According to DFT (PBEsol), ordered Hf0.2Ti0.8N (#71) (+0.5% [010] uniaxial strain) has a mean atomic volume of 9.8 Å^3/atom. At the MACE-MPA-0 (machine-learned potential) level, InCuIrTi (#216) (ε_biax = -0.8% in the (111) plane) shows a mean atomic volume of 15.7 Å^3/atom. At the DFT (r2SCAN) level, Pt8TaZr (#65) shows a formation energy from the elements of -0.39 eV/atom. According to SevenNet-0 (machine-learned potential), Pt5Mo3 (#65) has a formation energy from the elements of -0.32 eV/atom. According to HSE06+D3, Ga2InTeSe2 (#156) has a mean atomic volume of 28.6 Å^3/atom. According to DFT-LDA, Mo3Se2Te4 (P-6m2) (remark: doubtful: it includes the strain energy of another functional's geometry) has a formation energy from the elements of -0.39 eV/atom. According to DFT (r2SCAN), Mg2Hg2Zn3S7 (Cm) has a mean atomic volume of 22.1 Å^3/atom. According to MS1, MgIrZn2O6 (R3) (at 15 GPa) has a computed Eg of 0.00 eV. At the HSE06+D3(BJ) level, C2H2N6O4 (#14) (under 4.5 GPa pressure) shows a computed Eg of 4.69 eV. At the rVV10 level, CdI2-type TiTe2 (-1% [11-20] uniaxial strain) shows a mean atomic volume of 27.8 Å^3/atom. Measurements on unstrained TiTe2 (P-3m1) find a volume of 26.76 Å³/atom (diffraction). At the DFT-LDA level, Sn2NbS6 (#12) (-3% [001] uniaxial strain) shows a computed Eg of 0.00 eV. At the DFT (r2SCAN) level, Al3Rh3Si (#166) shows a C33 of 310.8 GPa, a C44 of 61.75 GPa, a Poisson's ratio (Hill) of 0.331, an aggregate compressional wave velocity VP of 6.392 km s⁻¹, a polycrystalline transverse sound velocity of 3.213 km s⁻¹ and a Debye temperature from elastic wave velocities of 440.7 K.